* fluorite-type PtSn2 [Fm-3m]: r2SCAN wavenumber of the lowest-lying optical phonon at the Brillouin zone centre (negative if imaginary) 128.6 1/cm
* AuBiAsI [R3m], on the lattice of AuBiAsBr: SevenNet-0+D3(BJ) (machine-learned potential) wavenumber of the lowest-lying optical phonon at the Brillouin zone centre (negative if imaginary) -29.09 1/cm
* Mg4 S1 Se1 Te2 [R3m]: PET-OMAD-S (machine-learned potential) wavenumber of the lowest-lying optical phonon at the Brillouin zone centre (negative if imaginary) 29.55 1/cm
* Ge2 Se1 Te1 [P3m1]: PET-OMat-S (machine-learned potential) wavenumber of the lowest-lying optical phonon at the Brillouin zone centre (negative if imaginary) 29.44 1/cm
* Cd1 Hg1 Te2 [P-4m2]: PBEsol wavenumber of the lowest-lying optical phonon at the Brillouin zone centre (negative if imaginary) 25.72 1/cm
* lithium indium oxide [P4/mmm]: vdW-DF2 wavenumber of the lowest-lying optical phonon at the Brillouin zone centre (negative if imaginary) -422.6 1/cm
* Ca1 Ga1 Ge1 H1 [P3m1], (0001) in-plane biaxial strain of -1%: PET-OMAD-S (machine-learned potential) wavenumber of the lowest-lying optical phonon at the Brillouin zone centre (negative if imaginary) 143.3 1/cm
* bismuth oxybromide [Pnma], (001) in-plane biaxial strain of +1.5%: PBEsol wavenumber of the lowest-lying optical phonon at the Brillouin zone centre (negative if imaginary) 35.08 1/cm, ε∞ (isotropic average) 6.629, directionally averaged long-wavelength refractive index 2.575 [measured: BiOBr (layered BiOBr, P4/nmm): refractive index 2.2 (nanostructure, at 1550 nm, in the basal plane, spectral ellipsometry)]
* Si3 Sn1 [Fmm2], +3% axial strain in the [001] direction: PBEsol wavenumber of the lowest-lying optical phonon at the Brillouin zone centre (negative if imaginary) 91.01 1/cm
* Al1 In1 Sb2 [P3m1], (0001) in-plane biaxial strain of -0.5%: PET-OMAD-S+D3(BJ) (machine-learned potential) wavenumber of the lowest-lying optical phonon at the Brillouin zone centre (negative if imaginary) 35.75 1/cm
* wurtzite lithium chloride, under +1.5% shear between [0001] and [11-20]: PBEsol wavenumber of the lowest-lying optical phonon at the Brillouin zone centre (negative if imaginary) 72.56 1/cm, ε∞ (isotropic average) 2.540, directionally averaged long-wavelength refractive index 1.594 [measured: unstrained LiCl (Fm-3m): electronic permittivity 2.78; unstrained LiCl (rocksalt, Fm-3m): refractive index 1.66 (single crystal)]
* Co2PBr [P-6m2], -0.5% biaxial strain in the (0001) plane: PBEsol wavenumber of the lowest-lying optical phonon at the Brillouin zone centre (negative if imaginary) 56.18 1/cm